We ran rSCAN on a neutral Rb monovacancy (V$_\text{Rb}$) in trigonal ordered Rb$_{0.5}$K$_{0.5}$CdAs in #164 (24-atom supercell) and found that its calculated max. energy gap near E$_{F}$ is 0.256 eV and its calculated electronic gap between occupied and empty levels is 0.000 eV.
When a neutral K monovacancy (V$_\text{K}$) (6-fold site) in orthorhombic Cu2 K3 O4 in #63 (36-atom supercell) is calculated with hybrid DFT (HSE06) (remark: doubtful), the calculated max. energy gap near E$_{F}$ is 1.913 eV.
We ran PBE0 on a neutral O interstitial in LiLa2RuO6 in P21/c (40-atom cell) (remark: not the ground state) and found that its calculated max. energy gap near E$_{F}$ is 3.089 eV, its calculated electronic gap between occupied and empty levels is 3.089 eV, its total magnetic moment per cell is 12 μB and its maximum local spin moment is 1.813 μB.
When N on the S site (N$_\text{S}$) (next to 4 Ge and 2 Sn) in monoclinic Ge2 S1 Sn1 Te2 in #6 (1/4 substitution) is calculated with hybrid DFT (HSE06), the calculated max. energy gap near E$_{F}$ is 0.783 eV and the calculated electronic gap between occupied and empty levels is 0.000 eV.
When Te on the S site (Te$_\text{S}$) in monoclinic Cd1 Hg2 S1 Se2 in #8 (1/6 substitution) is calculated with hybrid DFT (HSE06), the calculated max. energy gap near E$_{F}$ is 0.503 eV and the calculated electronic gap between occupied and empty levels is 0.503 eV.
We ran DD-r2SCANH on a neutral Zn interstitial in Zn7SSe6 in Imm2 (28-atom cell) and found that its calculated max. energy gap near E$_{F}$ is 1.375 eV and its calculated electronic gap between occupied and empty levels is 1.262 eV.
In experiments on undoped CaMoO4 (I41/a), the band gap is 4.76 eV (single crystal, optical absorption edge). When Na substituting for Ca in scheelite-type CaMoO4 in I41/a (1 in 8) is calculated with DFT (r2SCAN), the calculated max. energy gap near E$_{F}$ is 3.714 eV and the calculated electronic gap between occupied and empty levels is 0.000 eV.
When a neutral Ga-on-In antisite (Ga$_\text{In}$) (site 1 of 2) in monoclinic Ga1 In1 N3 Sc1 in #5 (48-atom supercell) is calculated with TPSS, the calculated max. energy gap near E$_{F}$ is 1.966 eV and the calculated electronic gap between occupied and empty levels is 1.966 eV.
When rhombohedral barium bismuthate is calculated with evGW0@r2SCAN, the calculated max. energy gap near E$_{F}$ is 0.857 eV and the calculated electronic gap between occupied and empty levels is 0.857 eV.
When monoclinic F4 H4 O2 Rb1 V1 in #15 is calculated with hybrid DFT (HSE06) (remark: doubtful), the calculated max. energy gap near E$_{F}$ is 3.733 eV.
When Cl on the Se site (Cl$_\text{Se}$) (site 2 of 2) in orthorhombic selenium monosulfide in #19 (1/16 substitution) is calculated with r2SCAN+D3(BJ), the calculated max. energy gap near E$_{F}$ is 0.750 eV and the calculated electronic gap between occupied and empty levels is 0.597 eV.
Experimentally, Ga2Te5 (I4/m) has a smallest direct gap of 1.36 eV (film, optical absorption corrected for scattering). When tetragonal digallium pentatelluride in #87 is calculated with hybrid DFT (HSE06), the calculated max. energy gap near E$_{F}$ is 1.627 eV and the calculated electronic gap between occupied and empty levels is 1.627 eV.